With DFT-LDA, we obtain for zirconium(IV) telluride [#164] a formation energy per atom of -0.9 eV atom⁻¹. Measurements on ZrTe2 (P-3m1) find a formation enthalpy of -294.1 kJ/mol (powder, 298.15 K, fluorine combustion calorimetry). With revPBE, we obtain for NaLiTaNbO6 [#146] (remark: doubtful: it includes the strain energy of another functional's geometry) a formation energy per atom of -2.5 eV atom⁻¹.